First-principles data

AsO2 (space group Pmna) (at 4.5 GPa) was studied in r²SCAN+D4, where its electronic density of states near the Fermi level (within about 0.4 eV) equals 0.017 states/eV per atom.

Within PET-OMat-S (machine-learned potential), AgAl3P2Se2 (space group P-4m2) is found to have a C44 of 33.23 GPa, a Poisson's ratio (Voigt–Reuss–Hill average) of 0.305, a longitudinal acoustic velocity (polycrystalline average) of 5.278 km/s, a polycrystalline transverse sound velocity of 2.796 km/s and a Debye temperature (elastic) of 327.2 K.

In the lab, unstrained MnSe (Fm-3m) shows a refractive index of 2.83 (long-wavelength limit, n infinity). Within r²SCAN+rVV10, manganese selenide (MnSe) (space group P-3m1) (under biaxial strain of +2% in the (0001) plane) is found to have an onset of the high-absorption region (α ≥ 10/μm) of 2.496 eV, an optical reflectivity at a wavelength of 589 nm of 25.60 %, an index of refraction at 589 nm of 3.043, an extinction coefficient at 589 nm of 0.122, an index of refraction at 193 nm of 2.301 and an extinction coefficient at 193 nm of 1.669.

Within MS1, Ta4CrFe3 (space group I4/mmm) (I4/mmm order with 42% unlike pairs) is found to have a magnetic moment of 0.24 μB/atom.

cobalt gallium carbide (Co3GaC) (space group Pm-3m) was studied in AM05 (remark: doubtful: the average over energy may be far from the value at the Fermi level itself, and can even change the other way), where its electronic density of states near the Fermi level (within about 0.2 eV) equals 0.547 states/eV per atom.

ordered Zn0.5Hg0.5S0.25Se0.75 (space group R3m) was studied in PET-MAD-S 1.6 (machine-learned potential) (remark: without LO-TO splitting), where its ω_max(Γ) equals 301 cm-1.

Within PBEsol, cadmium beryllium telluride (Cd3Be2Te5) (space group Imm2) is found to have a static k value of 11.0.

Measurements on LaAg3Al2 (P6/mmm) find a volume of 20.21 Å³/atom (diffraction). Within MS-PBEl, intermetallic LaAg3Al2 (space group P6/mmm) is found to have a cell volume per atom of 20.2 Å³/atom.